Simulation summary

VNaCs$_2$ClF$_5$ in I4mm, tetragonal, ferromagnetic order
functional: MVS
magnetization M: 0.2 Bohr magnetons per atom

Ru2CoPtNi2 in P4mm, on the lattice of Fe2CoPtNi2
functional: LDA
magnetization M: 0.1 Bohr magnetons per atom

CuUP$_2$ in I4/mmm, tetragonal, +4.5% biaxial strain in (001), no Poisson relaxation
functional: PBEsol+SOC
remark: doubtful
magnetization M: 0.3 Bohr magnetons per atom
measured: unstrained CuUP2 (I4/mmm): saturation moment per atom 0.245 μB (single crystal, magnetisation)

FeGa$_2$BiO$_6$ in R3, rhombohedral, using the BiIn$_2$FeO$_6$ cell parameters
functional: HSE06
magnetization M: 0.5 Bohr magnetons per atom

V$_2$SnS$_5$Te in P3m1, trigonal, +0.5% (0001) biaxial strain
functional: HSE06+D3(BJ)
magnetization M: 0.2 Bohr magnetons per atom

InIrSr$_2$O$_6$ in C2/m, monoclinic
functional: optB88-vdW
magnetization M: 0.2 Bohr magnetons per atom

CoNb$_2$ in P$\bar{3}$m1, trigonal, -2% (0001) biaxial strain
functional: PBEsol
magnetization M: 0.3 Bohr magnetons per atom

SnPt$_2$Cr in Fm$\bar{3}$m, cubic
functional: HLE17
remark: not the ground state
magnetization M: 1.1 Bohr magnetons per atom

NiFe$_3$ in P2/m, monoclinic, ε_[100] = -1%, uniaxial
functional: MS1
magnetization M: 2.2 Bohr magnetons per atom

perovskite-type Mn$_4$C in Pm$\bar{3}$m, cubic, ε_[001] = +3.6%, uniaxial
functional: MN15-L
remark: doubtful: the run may have ended in a false, metastable or unconverged electronic or spin state
magnetization M: 2.5 Bohr magnetons per atom

Cu$_3$Mn$_2$Ge in P6$_3$/mmc, hexagonal
functional: PBEsol
remark: not the ground state
magnetization M: 1.2 Bohr magnetons per atom

VSnPtS6 in P3m1
functional: revTPSS
magnetization M: 0.1 Bohr magnetons per atom

LiFeHfSnO6 in R3
functional: LDA
remark: not the ground state
magnetization M: 0.5 Bohr magnetons per atom

AgMnTiTe4 in Imma, orthorhombic
functional: PBEsol
magnetization M: 0.0 Bohr magnetons per atom

UIrPb2 in Immm
functional: MS1
magnetization M: 0.5 Bohr magnetons per atom

GaCo$_3$ in Pm$\bar{3}$m, cubic, +1% (001) biaxial strain
functional: OFR2
magnetization M: 1.0 Bohr magnetons per atom